[r2SCAN+D4] WTeSe [P3̄m1]: lattice thermal conductivity in its best direction at 300 K by the Boltzmann equation in r2SCAN = 32.97 W/(m K)
[r2SCAN meta-GGA] Tb2PbTe [R-3m], temperature: 300 (remark: without scattering by electrons; metallic, and in good metals electrons carry most of the heat; the lattice part leaves out scattering by electrons, so may be too high): lattice thermal conductivity in its best direction at 300 K by the Boltzmann equation in r2SCAN = 10.12 W/(m K), mean lattice thermal conductivity with one isotope of each element at 300 K by the Boltzmann equation in r2SCAN = 10.02 W/(m K), lattice thermal conductivity along a at 300 K by the Boltzmann equation in r2SCAN = 10.12 W/(m K), lattice thermal conductivity along b at 300 K by the Boltzmann equation in r2SCAN = 10.12 W/(m K), lattice thermal conductivity along c at 300 K by the Boltzmann equation in r2SCAN = 9.35 W/(m K)
[r2SCAN meta-GGA] Ga₄GeS₄ [Pa3̄]: lattice thermal conductivity in its best direction at 300 K by the Boltzmann equation in r2SCAN = 8.79 W/(m K)
[r2SCAN+rVV10] Ag2CdSnSeS3 [Pc], temperature: 300: lattice thermal conductivity in its best direction at 300 K by the Boltzmann equation in r2SCAN = 0.49 W/(m K), mean lattice thermal conductivity with one isotope of each element at 300 K by the Boltzmann equation in r2SCAN = 0.46 W/(m K), share of the heat-carrying phonons' scattering that is by four-phonon collisions at 300 K by the Boltzmann equation in r2SCAN = 34.5 %, free path beyond which half of the heat is carried at 300 K by the Boltzmann equation in r2SCAN = 13.4 nm, lattice thermal conductivity along a at 300 K by the Boltzmann equation in r2SCAN = 0.49 W/(m K), lattice thermal conductivity along b at 300 K by the Boltzmann equation in r2SCAN = 0.44 W/(m K)
[r2SCAN meta-GGA] La2Sn2O7 [Fd-3m]: lattice thermal conductivity in its best direction at 300 K by the Boltzmann equation in r2SCAN = 7.44 W/(m K)
[r2SCAN meta-GGA] LiNbO3-type magnesium metatitanate: lattice thermal conductivity in its best direction at 300 K by the Boltzmann equation in r2SCAN = 12.60 W/(m K)
[r2SCAN meta-GGA] MgZn₂BeO₄ [Pmn2₁], temperature: 300: lattice thermal conductivity in its best direction at 300 K by the Boltzmann equation in r2SCAN = 23.45 W/(m K), mean lattice thermal conductivity with one isotope of each element at 300 K by the Boltzmann equation in r2SCAN = 22.71 W/(m K), share of the heat-carrying phonons' scattering that is by four-phonon collisions at 300 K by the Boltzmann equation in r2SCAN = 5.0 %, free path beyond which half of the heat is carried at 300 K by the Boltzmann equation in r2SCAN = 134.2 nm, lattice thermal conductivity along a at 300 K by the Boltzmann equation in r2SCAN = 23.45 W/(m K), lattice thermal conductivity along b at 300 K by the Boltzmann equation in r2SCAN = 18.95 W/(m K)
[r2SCAN+rVV10] InGeTe3 [R-3], temperature: 300: lattice thermal conductivity in its best direction at 300 K by the Boltzmann equation in r2SCAN = 2.31 W/(m K), mean lattice thermal conductivity with one isotope of each element at 300 K by the Boltzmann equation in r2SCAN = 1.79 W/(m K), share of the heat-carrying phonons' scattering that is by four-phonon collisions at 300 K by the Boltzmann equation in r2SCAN = 6.4 %, free path beyond which half of the heat is carried at 300 K by the Boltzmann equation in r2SCAN = 37.0 nm, lattice thermal conductivity along a at 300 K by the Boltzmann equation in r2SCAN = 2.31 W/(m K), lattice thermal conductivity along b at 300 K by the Boltzmann equation in r2SCAN = 2.31 W/(m K); vs lab value: thermal conductivity = 0.75 W/(m K) (polycrystal, 95% dense, 295 K, laser flash)
[r2SCAN meta-GGA] α-gallia [R3̄c]: lattice thermal conductivity in its best direction at 300 K by the Boltzmann equation in r2SCAN = 16.93 W/(m K)
[r2SCAN meta-GGA] pyrochlore yttrium digermanate: lattice thermal conductivity in its best direction at 300 K by the Boltzmann equation in r2SCAN = 7.83 W/(m K)
[r2SCAN meta-GGA] indium(III) arsenate (InAsO₄) [Cmcm]: lattice thermal conductivity in its best direction at 300 K by the Boltzmann equation in r2SCAN = 13.12 W/(m K), rise in the lattice thermal conductivity in r2SCAN at 300 K with one isotope of each element = 0.09 %
[r2SCAN meta-GGA] AgMg₂InS₄ [Pmn2₁], temperature: 300: lattice thermal conductivity in its best direction at 300 K by the Boltzmann equation in r2SCAN = 2.96 W/(m K), mean lattice thermal conductivity with one isotope of each element at 300 K by the Boltzmann equation in r2SCAN = 2.58 W/(m K), share of the heat-carrying phonons' scattering that is by four-phonon collisions at 300 K by the Boltzmann equation in r2SCAN = 21.0 %, free path beyond which half of the heat is carried at 300 K by the Boltzmann equation in r2SCAN = 86.1 nm, lattice thermal conductivity along a at 300 K by the Boltzmann equation in r2SCAN = 2.96 W/(m K), lattice thermal conductivity along b at 300 K by the Boltzmann equation in r2SCAN = 2.16 W/(m K)